| formula | space group | theory | result | measured |
|---|---|---|---|---|
| TiFe | P6<sub>3</sub>/mmc, #194 | r²SCAN | volume per atom 14.0 Å³/atom | TiFe (Pm-3m): volume 13.18 Å³/atom (diffraction) |
| Li<sub>3</sub>AlP<sub>2</sub> | Ibam, #72 | HSE | net magnetic moment μ 0.00 Bohr magnetons per atom | - |
| Ag<sub>2</sub>AuI<sub>3</sub> | Cmc2<sub>1</sub>, #36 | r2SCAN+rVV10 | volume per atom 32.3 Å³/atom | - |
| ScRhAs | Pnma, #62 | r²SCAN | formation energy per atom -1.21 eV per atom | - |
| ThMnSbN | P4/nmm, #129 | r2SCAN+rVV10 | density 8.37 g cm⁻³; energy relative to competing phases -101 meV per atom; E<sub>coh</sub> 5.63 eV per atom | - |
| CaC<sub>2</sub>O<sub>5</sub> | Fdd2, #43 | HSE | calculated E<sub>g</sub> (direct) 7.21 eV | - |
| Hg<sub>6</sub>B<sub>8</sub>O<sub>15</sub> | P2/c, #13 | r2SCAN+rVV10 | G 19 GPa; E 49 GPa | - |
| Cs<sub>2</sub>RbCl<sub>3</sub> | P4/mmm, #123 | DD-r2SCANH with spin-orbit coupling | calculated E<sub>g</sub> 8.58 eV | - |
| Cs2Au2Se3 | C2/c | r2SCAN+rVV10 | volume per atom 33.0 Å³/atom | volume 33.66 Å³/atom (diffraction) |
| Dy<sub>2</sub>SiTe | Pm, #6 | GGA-PBEsol | density 7.68 g cm⁻³; N(E<sub>F</sub>) 0.27 per eV per atom | - |
| RbPt<sub>2</sub>S<sub>3</sub> | R-3m, #166 | r2SCAN+rVV10 | G 19 GPa; E 49 GPa | - |
| GdAu<sub>2</sub>Ge<sub>2</sub> | I4/mmm, #139 | r²SCAN | formation energy per atom -0.50 eV per atom | - |
| UPSe | P4/nmm | GGA-PBE | volume per atom 20.9 Å³/atom | volume 21.30 Å³/atom (diffraction) |
| Li2MnGe | Fm-3m | GGA-PBE | volume per atom 14.3 Å³/atom | - |
| Co<sub>2</sub>O(PO<sub>4</sub>) | Pnma, #62 | r2SCAN+U | largest atomic magnetic moment 2.86 Bohr magnetons; saturation magnetisation μ_0M_s 0.00 T; E(lowest non-FM order) − E(FM) -121 meV per magnetic atom | - |
| Pd2O3 | R-3c | GGA-PBE | density 7.40 g cm⁻³; energy relative to competing phases 129 meV per atom; E<sub>coh</sub> 3.64 eV per atom; N(E<sub>F</sub>) 0.75 per eV per atom | - |